Computed values

crystal  space group  case  functional  result  expt.
rhombohedral FeBiO3  -  +2.25% biaxial strain in the (0001) plane, other dimensions held  HSE06  theoretical smallest direct gap 3.292 eV; largest spin moment on one atom 4.129 μB  unstrained FeBiO3 (perovskite, R3c): ordered moment = 3.7 μB (for Fe, neutron diffraction)
ScLaO3  P3m1, no. 156  on the lattice of LaLuO3  HSEsol  theoretical smallest direct gap 5.078 eV  unstrained ScLaO3 (Pnma): band gap = 6.0 eV (onset of optical conductivity)
InSc3B2N6  C2, no. 5  -  HSE06  theoretical smallest direct gap 1.936 eV  -
Al5GaN6  P31m, no. 157  -  HSE06@PBE  theoretical smallest direct gap 4.947 eV  -
Y2VPO8  I-4m2  -2% biaxial strain in the (001) plane  B3LYP  theoretical smallest direct gap 4.864 eV  -
AlCu2ScO4  C2/m, no. 12  -  PBEsol  theoretical smallest direct gap 2.052 eV  -
MnZnO3  R32  -  PBEsol  theoretical smallest direct gap 1.234 eV  -
orthorhombic ZnSb  Pbca  -1% uniaxial strain along [100]  HSE06  theoretical smallest direct gap 1.001 eV  -